Simulation summary

| Crystal | Symmetry | Case | Functional | Result | expt. |
|---|---|---|---|---|---|
| CsBeVS3 | Cmcm | - | HSE | theoretical least direct gap 2.07 eV; density 3.61 g/cm³ | - |
| Ba$_{2}$Mn$_{2}$ZnAs$_{2}$Te$_{2}$ | P$\bar{4}$m2 | - | HSE | theoretical least direct gap 1.26 eV; theoretical band gap with spin-orbit coupling 1.16 eV | - |
| ZrV$_{2}$O$_{5}$ | Cmcm | - | r²SCAN+U+rVV10 | theoretical least direct gap 1.48 eV | - |
| ScRh$_{3}$O$_{6}$ | P2/c | no spin | r²SCAN | theoretical least direct gap 0.98 eV | - |
| MnFeIn$_{2}$O$_{6}$ | P$\bar{6}$m2 | - | r²SCAN+U | theoretical least direct gap 1.23 eV | - |
| α-V$_{2}$O$_{5}$ | Pmmn | - | r²SCAN+rVV10 | theoretical least direct gap 2.37 eV | smallest direct gap = 2.3 eV (powder, diffuse reflectance) |
| Fr2BiCu3F11 | Cm | - | r²SCAN+U | theoretical least direct gap 2.65 eV | - |
| MgMo$_{2}$O$_{7}$ | Pa$\bar{3}$ | - | HSE | theoretical least direct gap 5.13 eV | - |
| Sr$_{2}$Y$_{2}$CP$_{2}$ | Pnma | - | r²SCAN | theoretical least direct gap 0.51 eV | - |
| Sr$_{2}$Sc$_{2}$O$_{5}$ | P2$_{1}$/c | - | r²SCAN | theoretical least direct gap 4.72 eV | - |
| Li$_{2}$AlBO$_{4}$ | I$\bar{4}$ | - | HSE | theoretical least direct gap 8.21 eV | - |
| KGaH$_{4}$ | Pnma | - | HSE | theoretical least direct gap 6.36 eV | - |
| Pt$_{2}$CrO$_{7}$ | P6$_{3}$mc | - | r²SCAN+rVV10 | theoretical least direct gap 1.97 eV | - |
| Ge$_{2}$MoO$_{7}$ | P2$_{1}$ | - | r²SCAN+rVV10 | theoretical least direct gap 1.48 eV | - |
| Ta$_{2}$NO$_{7}$ | Pm | - | r²SCAN+rVV10 | theoretical least direct gap 1.62 eV | - |
| Mo$_{3}$O$_{4}$ | I4$_{1}$/amd | - | r²SCAN+U | theoretical least direct gap 2.31 eV | - |